{"compound": "Cu₄Si₂Y₃", "space_group": "C2/m", "method": "GGA-PBEsol", "V/N [Å^3/atom]": 17.9}
{"compound": "AuCs₂CuSeTe", "space_group": "P1", "method": "HSE06", "V/N [Å^3/atom]": 42.4}
{"compound": "BiInO3", "space_group": "Pna21", "method": "HSE06", "V/N [Å^3/atom]": 14.2, "expt.": "volume = 13.99 Å³/atom (diffraction)"}
{"compound": "Co₈Sc₄TiZr₃", "space_group": "Pm-3m", "method": "r²SCAN", "remark": "doubtful", "V/N [Å^3/atom]": 15.6}
{"compound": "AsRhZr", "space_group": "F-43m", "method": "r²SCAN", "V/N [Å^3/atom]": 18.7}
{"compound": "Mo₃Ni₂Ru₃", "space_group": "P4mm", "method": "r²SCAN", "V/N [Å^3/atom]": 13.6}
{"compound": "TaVSi2AsP", "space_group": "P4mm", "method": "r²SCAN", "V/N [Å^3/atom]": 14.7}
{"compound": "NTi₅Zr", "space_group": "Cm", "method": "GGA-PBEsol", "V/N [Å^3/atom]": 15.8}